r²SCAN gives In2Ni in I4/mcm a theoretical density of 8.566 g/cm³, a mean nearest-neighbour (NN) spacing of 2.703 angstrom, an a-axis lattice constant of 6.317 angstrom, a lattice parameter c of 5.603 angstrom and a mean interatomic distance between nickel and its 10 nearest neighbouring atoms of 2.723 angstrom.

GGA-PBEsol predicts that AuBaP in I-4m2 has a formation enthalpy of -0.9 eV/atom.

LAK gives Al2AsP in P-3m1 (2/2 SL) a near-Fermi-level density of states (DOS, window half-width ≈ 0.4 eV) of 0.175 states/eV per atom.

PET-MAD-S 1.6 (machine-learned potential) gives GePt4Si2SnSr2 in P-4m2 (1/1 SL) a Hill-averaged shear modulus GH of 33.61 GPa, an E_Hill of 91.67 GPa, a maximum zone-centre phonon frequency ω_max of the modelled cell of 349.5 cm-1, a ν_VRH of 0.363, a longitudinal sound velocity vl (polycrystalline) of 3.941 km/s and a polycrystalline transverse sound velocity of 1.825 km/s.

r²SCAN predicts that PdSTe in P212121 (remark: doubtful: it includes the strain energy of another functional's geometry) has a formation enthalpy of -0.3 eV/atom.

PET-OMat-S (machine-learned potential) gives AsCa2Cu2Sb in Pmma a Hill-averaged shear modulus GH of 37.14 GPa, an E_Hill of 91.65 GPa, a ν_VRH of 0.234, a longitudinal sound velocity vl (polycrystalline) of 4.580 km/s, a polycrystalline transverse sound velocity of 2.699 km/s and an elastic Debye temperature θD of 318.1 K.

r²SCAN predicts that PbRhSn in Cmce (1/1 SL) has a mean interatomic distance between lead and its 4 nearest neighbouring atoms of 2.896 angstrom.

GGA-PBEsol gives GeIr4Sc2Sn in P4/mmm (1/1 SL) a near-Fermi-level density of states (DOS, window half-width ≈ 0.4 eV) of 0.255 states/eV per atom, a Hill-averaged shear modulus GH of 94.44 GPa, an E_Hill of 246.5 GPa, a ν_VRH of 0.305, a longitudinal sound velocity vl (polycrystalline) of 4.909 km/s and a polycrystalline transverse sound velocity of 2.599 km/s.

PET-OMat-S (machine-learned potential) predicts that Al2GeLaZn in I4mm has a volume of 20 Å^3/atom.

SevenNet-l3i5 (machine-learned potential) predicts that KNb2O6Rb in Amm2 (2/2 SL) has a volume of 14 Å^3/atom.

MACE-MPA-0+D3(BJ) (machine-learned potential) predicts that GeS2 (germanium(IV) sulfide) in P21/c (remark: doubtful: it relaxed to a cell whose proportions differ from the given one's by over 8%) has a volume of 24 Å^3/atom. When GeS2 (I-42d) is measured, the volume is 22.88 Å³/atom (diffraction).

r²SCAN predicts that Hf3N in R-3c has a volume of 17 Å^3/atom.

GGA-PBEsol predicts that FePrSi2 in Cmcm has an a-axis lattice constant of 4.007 angstrom, a lattice parameter b of 16.39 angstrom, a lattice parameter c of 3.992 angstrom, a theoretical density of 6.409 g/cm³, a mean nearest-neighbour (NN) spacing of 2.472 angstrom and a mean interatomic distance between silicon and its 3 nearest neighbouring atoms of 2.313 angstrom. Experimentally, FePrSi2 (Cmcm) has a = 4.103, b = 17.04, c = 4.016 Å (diffraction, on the paper's own axes).

LAK predicts that a 2D sheet of GaInSSe2 (two monolayers stacked with a 180° twist, selenium above gallium) (remark: doubtful: the k-mesh, or the interpolation on it, may be too coarse) has a WF of 3.7 eV.

r²SCAN gives Sc2InAlN4 in Pm a median of the energy distribution of optical transitions of 6.426 eV.

HSE predicts that NbRu3 in P63/mmc has a calculated VBM–CBM gap of 0.0 eV. When NbRu3 (phase not stated) is measured, the band gap is 0 eV (a metal, no gap).

r2SCAN+D3(BJ) gives NbS4Ta in P-3m1 (1/1 SL) a theoretical density of 5.765 g/cm³, a mean nearest-neighbour (NN) spacing of 2.469 angstrom, an a-axis lattice constant of 3.366 angstrom, a lattice parameter c of 11.80 angstrom, a mean interatomic distance between niobium and its 6 nearest neighbouring atoms of 2.472 angstrom and a mean interatomic distance between tantalum and its 6 nearest neighbouring atoms of 2.465 angstrom.

RPA@r2SCAN predicts that tetragonal germanium monophosphide in I4mm has a formation enthalpy of 0.1 eV/atom. Measurements on GeP (C2/m) find a formation enthalpy of -24.3 kJ/mol (give or take 0.016, relative to white phosphorus, at 298 K, from the dissociation pressure).

GGA-PBEsol predicts that CHf2Zr2 in P4/mmm (3/3 SL) has a volume of 19 Å^3/atom.

PET-MAD-S 1.6 (machine-learned potential) gives BaSr3In4As4 in I4mm a formation enthalpy of -0.9 eV/atom.

r²SCAN predicts that Ag4Ba2GeSiZn2 in Pmn21 (2/2 SL) has a mean interatomic distance between germanium and its 4 nearest neighbouring atoms of 2.720 angstrom.

HSE gives AlCu2GaO4 in P2/c (2/2 SL) (remark: doubtful) a harmonic mean of the directional hole effective masses of 2.294 m₀.

r²SCAN gives InSSc2 in P63/mmc a formation enthalpy of -1.3 eV/atom.

PET-OMAD-S (machine-learned potential) predicts that Nb5Ru in C2/m has a Hill-averaged shear modulus GH of 53.39 GPa, an E_Hill of 145.5 GPa, a maximum zone-centre phonon frequency ω_max of the modelled cell of 222.0 cm-1, a ν_VRH of 0.362, a longitudinal sound velocity vl (polycrystalline) of 5.150 km/s and a polycrystalline transverse sound velocity of 2.394 km/s.

r²SCAN predicts that Ti4Mn3Rh in P4/mmm has a formation enthalpy of -0.3 eV/atom.

GGA-PBEsol gives W2SiGe3 in Amm2 a near-Fermi-level density of states (DOS, window half-width ≈ 0.4 eV) of 0.237 states/eV per atom, a Hill-averaged shear modulus GH of 159.8 GPa, an E_Hill of 379.1 GPa, a ν_VRH of 0.186, a longitudinal sound velocity vl (polycrystalline) of 5.952 km/s and a polycrystalline transverse sound velocity of 3.696 km/s.

GGA-PBEsol predicts that AlGaMgSe4 in P2 (2/2 SL) has a formation enthalpy of -0.8 eV/atom.

GGA-PBEsol predicts that Hf2Rh3RuZr2 in Amm2 (1/1 SL) has a formation enthalpy of -0.8 eV/atom.

SCAN predicts that AgPd2Zn in P4/mmm has a near-Fermi-level density of states (DOS, window half-width ≈ 0.4 eV) of 0.236 states/eV per atom.

SevenNet-0 (machine-learned potential) gives InN2Sc in Pmn21 (2/2 SL) a volume of 15 Å^3/atom.

rev-vdW-DF2 gives HfTiTe4 in P2/m a formation enthalpy of -0.8 eV/atom.

HSE gives BaOSrTe in Pma2 (2/2 SL) a conduction-band effective mass of 0.37 m₀.